Calculated properties

SrRuF6 in R-3m by r2SCAN => mean Bader basin volume (Sr) 16.7 Å³, mean Bader basin volume (Ru) 10.5 Å³, mean Bader basin volume (F) 13.1 Å³
BaAu2SnSe4 in I222 by r2SCAN+rVV10 => hole mass (along b) 0.28 m_e, hole mass (along c) 0.52 m_e, hole mass (along a) 1.8 m_e
hexagonal Hf-Ni-Al compound Hf2Ni3Al in P63/mmc by r2SCAN => mean Bader charge (Hf) 1.37 e, mean Bader charge (Ni) -1.32 e, mean Bader charge (Al) 1.24 e
trigonal bismuth nickel selenide (BiNiSe) in P3m1 by r2SCAN+rVV10 => colour CIELAB (L*) 82, colour CIELAB (a*) -5, colour CIELAB (b*) 2, colour CIELAB (C*) 6
rhombohedral ordered Ta1.5Nb1.5Sn in R32 by r2SCAN => elastic constant (C11) 205 GPa, elastic constant (C12) 166 GPa, elastic constant (C13) 170 GPa, elastic constant (C33) 206 GPa, elastic constant (C44) 47.8 GPa, elastic constant (C14) 18.6 GPa
monoclinic calcium platinum plutonium oxide (Ca2PtPuO6) in C2/m by r2SCAN shifted to the HSE06 gap => refractive index at long wavelengths 2.52, electronic permittivity 6.35, refractive index at 589 nm 2.92, birefringence at long wavelengths 0.422, birefringence at 589 nm 0.996, onset of direct absorption at 1 per μm 1.71 eV
tetragonal lanthanum nickel phosphide (LaNiP) in I41md by r2SCAN => electrons per atom (filled shells, La 5d) 2.2, electrons per atom (filled shells, La 4f) 0.2, band centre from the Fermi level (filled shells, La 4f) -1.96 eV, electrons per atom (filled shells, Ni 3d) 8.9, band centre from the Fermi level (filled shells, Ni 3d) -1.92 eV, electrons per atom (filled shells, P 3p) 3.9
Nb2Co3Ga in P63/mmc by r2SCAN => nearest neighbours (Co–Co) 2.33 Å, nearest neighbours (Co–Ga) 2.49 Å, nearest neighbours (Nb–Co) 2.83 Å
cubic Ca-La-Ag-In compound CaLaAgIn in F-43m by r2SCAN => plasma frequency 3.99 eV, rms Fermi velocity 4.89 ×10⁵ m/s, resistivity times mean free path 16.4 ×10⁻¹⁶ Ω m²
orthorhombic Ba-Al-Sn compound BaAlSn3 in Cmcm by r2SCAN => resistivity times mean free path along worst axis 135 ×10⁻¹⁶ Ω m²
monoclinic ClKO3 in P21/m by HSE06 => calculated least direct gap 7.18 eV, calculated band gap with spin-orbit coupling 7.18 eV [experiment: band gap = 8.0 eV (reflection and photoemission yield spectra)]
C8H5ClN4 in P-1 by r2SCAN+rVV10 => mean Bader basin volume (C) 8.6 Å³, mean Bader basin volume (H) 5.8 Å³, mean Bader basin volume (N) 15.2 Å³, mean Bader basin volume (Cl) 30.0 Å³
monoclinic La-Co-Ni compound La6CoNi3 in P21/c by r2SCAN => volume 27 Å³ per atom
orthorhombic La-Mg-Sn compound LaMg5Sn2 in Immm by r2SCAN => resistivity times mean free path along worst axis 54.0 ×10⁻¹⁶ Ω m²
monoclinic Ag-Au compound Ag5Au7 in C2/m by r2SCAN => states at Fermi level with spin-orbit coupling 0.26 per eV per atom
monoclinic silver iridium chloride (Ag3IrCl7) in Cm by r2SCAN+rVV10 => states at the Fermi level per eV per atom of its element (Ag 4d) 0.43, states at the Fermi level per eV per atom of its element (Ir 5d) 0.94, states at the Fermi level per eV per atom of its element (Cl 3p) 0.35
rhombohedral potassium palladium fluoride (KPdF6) in R-3m by r2SCAN => permittivity at 633 nm (ε1) 1.4, permittivity at 633 nm (ε2) 1.7
BiSn3Te6 in P21/m by r2SCAN+rVV10 => plasma frequency 1.56 eV, rms Fermi velocity 3.68 ×10⁵ m/s, resistivity times mean free path 77.9 ×10⁻¹⁶ Ω m², lowest plasma frequency 1.01 eV, highest plasma frequency 2.25 eV, resistivity times mean free path along best axis 39.3 ×10⁻¹⁶ Ω m²
tetragonal BaK2O7Sb2 in I4/mmm by r2SCAN shifted to the HSE06 gap => refractive index at 589 nm (across c) 2.20, refractive index at 589 nm (along c) 2.12
orthorhombic aluminum tungsten oxide (Al2W3O12) in Pbcn by r2SCAN => elastic constant (C11) 87.3 GPa, elastic constant (C12) 16.4 GPa, elastic constant (C13) 12.2 GPa, elastic constant (C22) 144 GPa, elastic constant (C23) 44.7 GPa, elastic constant (C33) 131 GPa
Tl3ScPu2Se6 in C2/m by r2SCAN+rVV10 => nearest neighbours (Sc–Se) 2.74 Å, nearest neighbours (Pu–Se) 2.91 Å, nearest neighbours (Tl–Se) 3.26 Å
orthorhombic CCsNS in Pnma by r2SCAN+rVV10 => gap slope with pressure -89.2 meV/GPa, calculated gap slope with log volume 1.45 eV, calculated least direct gap slope with log volume 1.25 eV, hydrostatic bulk modulus 16.3 GPa [experiment: bulk modulus = 13.2 GPa (adiabatic)]
monoclinic CISr in C2/m by r2SCAN+rVV10 => energy above hull 59 meV/atom, cohesive energy 4.72 eV/atom, density 3.98 g/cm³, formation energy with spin-orbit coupling -1.008 eV/atom
orthorhombic Ba-Sr-Ca compound Ba2Sr3Ca6 in Immm by r2SCAN => plasma frequency 1.63 eV, rms Fermi velocity 2.36 ×10⁵ m/s, resistivity times mean free path 49.4 ×10⁻¹⁶ Ω m², lowest plasma frequency 1.28 eV, highest plasma frequency 1.91 eV, resistivity times mean free path along best axis 41.8 ×10⁻¹⁶ Ω m²